Computed values

| formula | space group | case | measured | method | remark | calculated band gap [eV] |
|---|---|---|---|---|---|---|
| CdZnGeSe4 | I-4, No. 82 | -1.2% [100] uniaxial strain | - | HSE | - | 1.83 |
| HfTi2B6 | P6/mmm | - | - | HSE | - | 0.00 |
| KHgF | P4/nmm, No. 129 | - | - | LMBJ | - | 1.61 |
| LiNbO3-type MgTiO3 | - | (10-10) in-plane biaxial strain of +2%, no out-of-plane cell relaxation | unstrained MgTiO3 (R-3): band gap = 3.7 eV (298 K) | HSE | - | 5.09 |
| LiBa2AgAs2 | P-6m2, No. 187 | - | - | vdW-DF-cx | - | 0.53 |
| Cs2HgGeSe4 | I-42m, No. 121 | -3.6% strain along [110], no Poisson relaxation | - | r2SCAN50+SOC | - | 4.70 |
| YScInN3 | Imm2, No. 44 | -1.5% biaxial strain parallel to (001) | - | RS-DDH | - | 1.92 |
| RuPd3 | Pm-3m, No. 221 | - | - | HSE | - | 0.00 |
| TiNbAl4 | F-43m, No. 216 | - | - | GGA-PBEsol | - | 0.00 |
| Cd2SSe | R3m | +3% biaxial strain in the (0001) plane, other dimensions held | - | HSE | - | 1.55 |
| HfWSe4 | C2/m | - | - | rVV10 | - | 0.00 |
| HfSiC2 | P63mc, No. 186 | under an applied pressure of 5 GPa | - | HSE | - | 1.74 |
| Ba4SiGeS4Se4 | Pm, No. 6 | - | - | DD-RSH-CAM | - | 3.89 |
| MgHgTe2 | P3m1, No. 156 | - | - | DD-RSH-CAM | - | 1.15 |
| MgCd3SeTe3 | Pmm2, No. 25 | - | - | PBE0-1/3 | - | 2.92 |
| CdZn2S3 | I-4m2 | +2.25% biaxial strain in the (001) plane | - | PBE0 | - | 3.40 |
| Pd6GeSi2 | P-62m, No. 189 | - | - | HSE | - | 0.00 |
| Li2PbGeS4 | I-42m, No. 121 | - | band gap = 2.41 eV | evGW@r2SCAN | doubtful: the result may have an error that comes from the set-up or the analysis | 3.12 |
| GaSbTa2O8 | P2 | - | - | HSE | - | 3.18 |
| Ge4SSe2Te | P4/mmm | - | - | BLYP | - | 0.19 |
| RhGaS | Pmn21, No. 31 | -1% [010] uniaxial strain | - | HISS | - | 0.99 |
| MoWAl4 | Cmmm | - | - | r2SCAN+SOC | - | 0.00 |
| rock-salt AlP | Fm-3m, No. 225 | - | AlP (phase not stated): band gap = 2.5 eV (at 0 or 4 K) | HSE | - | 0.00 |
| Sr2ScSbO6 | I4/m, No. 87 | +0.8% biaxial strain parallel to (110) | - | HSE | - | 5.53 |